| Compound | Space group | System | Theory | Remark | Result | observed |
|---|---|---|---|---|---|---|
| NbCuO<sub>3</sub> | C2/m | - | DFT (r2SCAN) | - | density ρ 4.93 g cm⁻³; energy relative to competing phases 32 meV atom⁻¹; cohesive energy E<sub>c</sub> 5.90 eV atom⁻¹ | - |
| Ga<sub>2</sub>Zn<sub>5</sub>Mg<sub>17</sub>Se<sub>24</sub> | Pm | - | DFT (r2SCAN) | - | shear modulus 19 GPa; E-modulus 50 GPa | - |
| In<sub>2</sub>AgLiS<sub>4</sub> | I-42m | - | r²SCAN+rVV10 | - | density ρ 4.22 g cm⁻³; cohesive energy E<sub>c</sub> 3.62 eV atom⁻¹ | - |
| cupric selenide (CuSe) | F-43m | (211)-oriented surface | DFT (r2SCAN) | - | surface formation energy 0.43 J/m² | - |
| Hf<sub>5</sub>N<sub>4</sub>Te<sub>4</sub> | P2/m | (100)-oriented surface | DFT (PBEsol) | - | work function Φ 4.62 eV | - |
| Na2La2Cu(BO3)3 | Amm2 | - | DFT (r2SCAN) | - | V/N 12.5 Å³ per atom | - |
| NbTaO<sub>5</sub> | I4<sub>1</sub>md | (101)-oriented surface | DFT (r2SCAN) | - | surface formation energy 1.04 J/m² | - |
| BaFe7Sc15InS32 | Cm | - | DFT (r2SCAN) | - | density ρ 3.26 g cm⁻³; energy relative to competing phases 63 meV atom⁻¹; cohesive energy E<sub>c</sub> 5.11 eV atom⁻¹ | - |
| TiGeF<sub>6</sub> | P1 | - | DFT (r2SCAN) | - | ΔE<sub>f</sub> -3.10 eV atom⁻¹ | - |
| Hf<sub>3</sub>Lu<sub>8</sub>Se<sub>18</sub> | C2/m | - | r²SCAN+D4 | - | density ρ 7.16 g cm⁻³; energy relative to competing phases 31 meV atom⁻¹ | - |
| Mo<sub>3</sub>P<sub>4</sub>O<sub>14</sub> | P-1 | - | r²SCAN+U | - | largest site-resolved magnetic moment 2.55 μ_B; saturation magnetization 0.00 T; energy gain of the FM state over the most stable alternative spin configuration -2 meV per magnetic atom | - |
| GaAl3O6 | Imma | - | hybrid DFT (HSE06) | - | magnetic moment per atom 0.00 μB/atom | - |
| KBiO2 | C2/c | (010) surface, against: water | band alignment in G0W0 (on r²SCAN's bands) | - | conduction-band margin for H₂ generation at pH 7 from one-shot GW 2.48 eV; depth of the G₀W₀ valence band maximum below the water oxidation level at pH 7 -0.27 eV; G0W0 min(HER margin, OER margin) at pH = 7 -0.27 eV | - |
| Ru<sub>4</sub>Th<sub>3</sub>La | P2<sub>1</sub>/m | NSP calculation | DFT (r2SCAN) | - | V/N 22.5 Å³ per atom | - |
| Ga<sub>2</sub>CuIr | Cmme | (110)-oriented surface | DFT (r2SCAN) | - | work function Φ 4.79 eV | - |
| olivine-type ScLiSiO<sub>4</sub> | - | (010)-oriented surface | DFT (r2SCAN) | - | VBM depth below vacuum 6.75 eV | - |
| Au<sub>5</sub>Sr | P6/mmm | - | DFT (r2SCAN) | - | V/N 21.3 Å³ per atom | volume = 21.10 Å³/atom (diffraction) |
| SnO<sub>5</sub>S | C2/c | - | DFT (r2SCAN) | - | bulk modulus K 77 GPa | - |
| GaY<sub>4</sub>LiSi<sub>2</sub> | I4/mcm | - | DFT (r2SCAN) | - | average energy of a set of vacancies 2.03 eV | - |
| AlRu<sub>6</sub>Ti<sub>3</sub>Ge<sub>2</sub> | Immm | (100)-oriented surface | DFT (r2SCAN) | - | surface formation energy 2.50 J/m² | - |
| dibismuth tetroxide (BiO<sub>2</sub>) | C2/c | - | DFT (r2SCAN) | - | magnetic moment per atom 0.00 μB/atom | - |
| GaPtSc | Pnma | (210)-oriented surface | DFT (r2SCAN) | on (210), nearest to Pt and Sc | r2SCAN dissociative adsorption energy of CH<sub>4</sub> (adjacent fragments) 0.01 eV | - |
| YLu<sub>2</sub>N<sub>3</sub> | P-3m1 | - | DFT (r2SCAN) | - | shear modulus 145 GPa; E-modulus 343 GPa | - |
| TiNi5Pt5ZnAl8 | I-4 | (120) surface | RPBE | - | C adsorption energy (RPBE) 2.70 eV | - |
| IrLiSi<sub>2</sub>O<sub>6</sub> | C2/c | (100)-oriented surface | DFT (r2SCAN) | may be polar | surface formation energy 1.31 J/m² | - |
| Co<sub>4</sub>GeSi<sub>7</sub> | Fd-3m | - | DFT (r2SCAN) | - | density ρ 5.48 g cm⁻³; energy relative to competing phases 43 meV atom⁻¹; cohesive energy E<sub>c</sub> 4.96 eV atom⁻¹; density of states at the Fermi energy 0.32 per eV per atom | - |
| PaCu<sub>2</sub>KSe<sub>4</sub> | Cm | - | DFT (r2SCAN) | - | magnetic moment per atom 0.00 μB/atom | - |
| Ag7CuMnGa7O8S8 | P1 | - | hybrid DFT (HSE06) | - | calculated lowest direct bandgap 0.87 eV | - |
| HgCu<sub>2</sub>TeI<sub>2</sub> | P3<sub>1</sub> | - | r²SCAN+rVV10 | - | V/N 29.6 Å³ per atom | - |
| CoBi<sub>2</sub>O<sub>4</sub> | P-42<sub>1</sub>c | - | r²SCAN+U | - | shear modulus 23 GPa; E-modulus 61 GPa | - |
| Ge3Se2S | P3m1 | - | the study of doping limits (r²SCAN+rVV10, against HSE06's band edges) | - | p-type Fermi level limit above E<sub>v</sub> -0.47 eV; n-type Fermi-level pinning position below the conduction band edge 0.60 eV | - |
| KNi34Zn23GaGe5 | Cmmm | - | DFT (r2SCAN) | - | magnetic moment per atom 0.00 μB/atom | - |